| Compound | Space group | System | Method | Remark | Result | experiment |
|---|---|---|---|---|---|---|
| L12 Pt3Ti | Pm-3m | - | DFT (PBEsol) | - | mean carrier speed at the Fermi energy 2.447 10⁵ m/s | - |
| Cu2GaO4Sc | P-3m1 | - | PET-OMat-S (machine-learned potential) | - | Hill-averaged shear modulus G_H 42.96 GPa; aggregate Young's modulus Y (VRH) 116.9 GPa; elastic tensor component C11 195.7 GPa; elastic tensor component C12 76.37 GPa; elastic tensor component C13 96.88 GPa; elastic tensor component C33 393.0 GPa | - |
| Al3B2N5 | R3m | - | PET-MAD-S 1.6 (machine-learned potential) | - | volume per atom 8.6 A^3/atom | - |
| Br6LiRb2Rh | P-3m1 | - | TASK | doubtful | effective mass of electrons 1.43 m_0 | - |
| Cl6NiSr | R-3m | - | r²SCANh | - | theoretical direct gap E_g,dir 1.063 eV | - |
| A15 vanadium-gallium | - | - | optB88-vdW | - | near-Fermi-level density of states (DOS, window half-width ≈ 0.2 eV) 1.851 states/eV per atom | - |
| CaO6P2Pd | R3 | - | MACE-MPA-0 (machine-learned potential) | doubtful: the cell is unstable against strain in DFT | elastic tensor component C44 2.01 GPa; Poisson's ratio from the Hill-averaged bulk and shear moduli 0.325 | - |
| Ga2AlPAs2 | Cm | - | BLYP | - | reciprocal of the direction-averaged inverse hole effective mass 0.118 m_0 | - |
| Ba2O6PbSn | C2/m | uniaxial strain ∥ [100]: +2% | HSE06 hybrid DFT | - | minimum optical phonon frequency ω_min at the Γ point (imaginary modes negative) -33.16 cm-1 | - |
| Fe2TaZr | P4/mmm | - | HSE06 hybrid DFT | - | near-Fermi-level density of states (DOS, window half-width ≈ 0.2 eV) 0.600 states/eV per atom; spin polarization ratio near the Fermi energy -31.96 %; largest on-site spin moment 2.895 Bohr magnetons | - |
| InPtZr6 | Pm-3 | - | HSE12 | - | minimum optical phonon frequency ω_min at the Γ point (imaginary modes negative) 86.15 cm-1 | - |
| CsKSSb2Se3 | P1 | -2.25% biaxial strain parallel to (001), zero out-of-plane strain | DFT (PBEsol) | - | static dielectric constant κ 15.5 | - |
| Cd3MgS2Se2 | P3m1 | - | PET-OMat-S (machine-learned potential) | without LO-TO splitting | ω_max(Γ) 295 cm-1 | - |
| PbS (lead(II) sulfide) | P21/m | at p = 1.5 GPa | DFT (PBEsol) | without LO-TO splitting | ω_max(Γ) 255 cm-1 | PbS (Fm-3m) at ambient pressure: highest zone-centre phonon = 65.04 cm⁻¹ (300 K, zone-centre TO phonon) |
| Ba2IrNiO6 | Fm-3m | +3% biaxial strain parallel to (001), zero out-of-plane strain | r2SCAN meta-GGA | doubtful: two programs disagree under PBEsol | net spin moment 0.50 μ_B/atom | - |
| La6AsP3Se2 | C2 | +2.4% biaxial strain in the (100) plane, other dimensions held | DFT (PBEsol) | without LO-TO splitting | ω_max(Γ) 241 cm-1 | - |
| BeCd3Te5Zn | R3m | - | DFT (PBEsol) | doubtful | average electronic part of the relative permittivity 8.732; directionally averaged lattice thermal conductivity κ_L at 300 K 3.742 W m-1 K-1; phonon thermal conductivity κ_ph in the plane normal to c at 300 K 4.032 W m-1 K-1; κ_ph ∥ c at 300 K 3.163 W m-1 K-1; Tr(κ_L)/3 at 300 K with zero isotopic mass variance 3.813 W m-1 K-1; directionally averaged long-wavelength refractive index 2.955 | - |
| Br4CsH2Rb | I422 | - | vdW-DF3-opt2 | - | bulk elastic modulus 13 GPa | - |
| Cu2Sb-type MnAlGe | P4/nmm | at 20 GPa | PET-OMat-S (machine-learned potential) | without LO-TO splitting | ω_max(Γ) 415 cm-1 | - |
| Co2NbPt | Fm-3m | - | r2SCAN meta-GGA | - | density 12.11 g/cm3; mean NN distance 2.625 Å; unit-cell edge length a 6.061 Å; mean Pt-site bond distance (CN = 8) 2.625 Å | - |
| AgInMg2Te4 | I-42m | - | DFT (PBEsol) | - | Debye characteristic temperature from elastic data 167.1 K | - |
| Ge4HfTi | Amm2 | - | DFT (PBEsol) | without LO-TO splitting | ω_max(Γ) 261 cm-1 | - |
| InGaZnO4 (IGZO) | R3m | ε_biax = +2% in the (0001) plane | r2SCAN meta-GGA | - | unit-cell edge length a 3.386 Å; lattice constant c 25.31 Å; density 6.224 g/cm3; mean NN distance 1.990 Å; shortest center-to-vertex distance in the O coordination polyhedron 1.933 Å; longest O bond length in the first coordination shell 2.217 Å | InGaZnO4 (amorphous): density = 5.9 g/cm³ (film, X-ray reflectivity) |
| Lu5O12WY | P1 | - | DFT (PBEsol) | - | volume per atom 12.7 A^3/atom | - |
| Nb3W3Mo3Mn2Fe | Imm2 | - | DFT (PBEsol) | - | net spin moment 0.06 μ_B/atom | - |
| 1T-TiSe2 | P-3m1 | -1.2% uniaxial strain along [1-100] | HSE06+D3(BJ) | - | near-Fermi-level density of states (DOS, window half-width ≈ 0.2 eV) 0.119 states/eV per atom | - |
| Al2AuTi | P4/mmm | - | SevenNet-0 (machine-learned potential) | - | elastic tensor component C44 31.90 GPa; Poisson's ratio from the Hill-averaged bulk and shear moduli 0.383; longitudinal wave velocity of the polycrystalline aggregate 4.801 km s⁻¹; speed of sound (shear waves, polycrystal) 2.091 km s⁻¹; Debye characteristic temperature from elastic data 277.6 K | - |
| NaRbSe | P4/nmm | - | vdW-DF-cx | - | ΔH_f -0.98 eV per atom | - |
| Cl8Hf3Zr | R3m | - | HSE06+D3 | - | theoretical electronic band gap 1.45 eV | - |
| Na2SbSe4Tl | I-42m | - | r²SCAN-L | - | volume per atom 30.9 A^3/atom | - |
| AsCa2MgP | Cmc21 | ε_biax = +2.4% in the (010) plane | r2SCAN meta-GGA | - | unit-cell edge length a 4.320 Å; unit-cell edge length b 15.69 Å; lattice constant c 7.461 Å; density 2.763 g/cm3; mean NN distance 2.724 Å; shortest center-to-vertex distance in the Mg coordination polyhedron 2.551 Å | - |
| AlAs4GaIn2 | R3m | - | WC | doubtful: the gap is so narrow that the bands may be crossed or inverted | theoretical direct gap E_g,dir 0.062 eV | - |